{"compound": "CsSbF4", "space_group": "C2", "system": "using the CsAsF4 cell parameters", "method": "DD-r2SCANH", "calculated electronic band gap [eV]": 7.89}
{"compound": "UCoGa5", "space_group": "P4/mmm", "method": "PET-OMat-S (machine-learned potential)", "V/N [A^3/atom]": 17.4, "measured": "volume = 17.24 Å³/atom (diffraction)"}
{"compound": "HfFeAl5", "space_group": "P4/mmm", "system": "pressure: 10 GPa", "method": "HSE", "calculated electronic band gap [eV]": 0.00}
{"compound": "MoRu2", "space_group": "C2/m", "system": "+1% uniaxial strain along [100]", "method": "r²SCAN", "longest Ru–neighbour distance in the first coordination sphere [Å]": 2.819, "mean lateral strain ε_lat [%]": -0.267}
{"compound": "MnS2", "space_group": "Fmm2", "method": "rev-vdW-DF2", "remark": "doubtful: it relaxed to a cell whose proportions differ from the given one's by over 8%", "optical reflectance for 589 nm light [%]": 48.91, "589 nm refractive index": 3.837, "589 nm extinction coefficient": 2.577, "193 nm refractive index": 1.107, "193 nm extinction coefficient": 1.559, "measured": "MnS2 (hauerite, Pa-3): refractive index = 2.69 (at 671 nm)"}
{"compound": "CsHgAlP2", "space_group": "C2/m", "method": "HSEsol", "calculated lowest direct bandgap [eV]": 1.226}
{"compound": "Ti3Pd13", "space_group": "P-6m2", "method": "MACE-MPA-0 (machine-learned potential)", "B0 [GPa]": 171}
{"compound": "BaNiTe2O8", "space_group": "R-3", "system": "++− spin pattern", "method": "GGA-PBEsol", "average nearest-neighbor distance [Å]": 1.964}
{"compound": "Cs2LuInI6", "space_group": "P4/mmm", "method": "HLE16", "calculated electronic band gap [eV]": 0.00}
{"compound": "MgPbZn2Se4", "space_group": "I-42m", "method": "HSE", "conduction-band effective mass [m_e]": 0.31}
{"compound": "SrGaTaSe5", "space_group": "C2/c", "method": "LAK", "remark": "doubtful: it includes the strain energy of another functional's geometry", "ΔEf [eV atom⁻¹]": -1.05}
{"compound": "BaAlBr6", "space_group": "Fm-3m", "system": "at 1.5 GPa", "method": "GGA-PBEsol", "calculated electronic band gap [eV]": 0.00}
{"compound": "ThCr2Si2-type LaCo2Si2", "method": "LDA", "calculated electronic band gap [eV]": 0.00}
{"compound": "CuNi5Sb2", "space_group": "I4/mmm", "method": "r²SCAN", "electronic density of states near the Fermi level (within about 0.2 eV) [states/eV per atom]": 0.869}
{"compound": "ZrNi2In5", "space_group": "I4/mmm", "system": "+1% biaxial strain in the (001) plane", "method": "r²SCAN", "V/N [A^3/atom]": 18.9}
{"compound": "Ca4AgTiN2", "space_group": "Amm2", "method": "SOGGA", "electronic density of states near the Fermi level (within about 0.2 eV) [states/eV per atom]": 0.479, "spin polarisation near the Fermi level [%]": 22.67, "largest on-site spin moment [μ_B]": 1.657}
{"compound": "RaMnWO6", "space_group": "P312", "system": "pressure: 6 GPa", "method": "LAK", "largest on-site spin moment [μ_B]": 2.864}
{"compound": "C2H7ClN4O4Se", "space_group": "P-1", "method": "optPBE-vdW", "V/N [A^3/atom]": 11.2}
{"compound": "Fe10SnGe", "space_group": "C2/m", "method": "SevenNet-l3i5 (machine-learned potential)", "ΔEf [eV atom⁻¹]": -0.05}
{"compound": "Bi5SbS4Te5", "space_group": "P3m1", "system": "(0001)-plane biaxial strain: +1%", "method": "PET-OMat-S+D3(BJ) (machine-learned potential)", "strain energy [meV per atom]": 1.313, "⟨σ∥⟩ (tension positive) [GPa]": 0.708}
{"compound": "BeMg3S4", "space_group": "I-42m", "method": "r²SCAN", "conduction-band effective mass [m_e]": 0.43}
{"compound": "Cs2TlBr3", "space_group": "Immm", "method": "r²SCAN", "G_Hill [GPa]": 5.70, "isotropic Young's modulus in the Voigt–Reuss–Hill (VRH) scheme [GPa]": 15.08, "Voigt-Reuss-Hill Poisson ratio ν_VRH": 0.322, "isotropic aggregate VP [km s⁻¹]": 2.224, "aggregate shear-wave velocity VS [km s⁻¹]": 1.139}
{"compound": "ScTi3Co8", "space_group": "R3m", "method": "MACE-MPA-0 (machine-learned potential)", "B0 [GPa]": 174}
{"compound": "Cu3PTe4", "space_group": "I-42m", "method": "r²SCAN", "electronic density of states near the Fermi level (within about 0.2 eV) [states/eV per atom]": 0.151}
{"compound": "Zn4P6N12S", "space_group": "I-43m", "method": "HSE", "calculated electronic band gap [eV]": 5.79}
{"compound": "CI4", "space_group": "Fdd2", "method": "DD-PBE0", "calculated electronic band gap [eV]": 2.21}
{"compound": "CsMg2Hg2As3", "space_group": "Pmmm", "method": "r2SCAN+D3(BJ)", "remark": "doubtful: it includes the strain energy of another functional's geometry", "ΔEf [eV atom⁻¹]": -0.48}
{"compound": "Ba3Mn2O3S4", "space_group": "P6_3", "method": "r²SCAN", "ΔEf [eV atom⁻¹]": -2.06}
{"compound": "Hf2Sn3S4Se6", "space_group": "P3m1", "system": "(0001)-plane biaxial strain: -0.75%", "method": "B3LYP", "calculated electronic band gap [eV]": 1.48}
{"compound": "NiGeF4", "space_group": "Pmn21", "method": "HSE", "net magnetic moment μ [μB/atom]": 0.33}
{"compound": "Co4NiVS8", "space_group": "R3m", "system": "(0001)-plane biaxial strain: +3%", "method": "OFR2", "net magnetic moment μ [μB/atom]": 0.20}
{"compound": "HgZn2S2Se", "space_group": "R3m", "method": "vdW-DF-cx", "remark": "doubtful: it includes the strain energy of another functional's geometry", "ΔEf [eV atom⁻¹]": -0.66}